Calculated properties

Calculations on β-Si3N4 with r2SCAN+rVV10 yield an average volume per atom of 10.4 Å³/atom. Experimentally, Si3N4 (P63/m) has a volume of 10.39 Å³/atom (150 K, diffraction).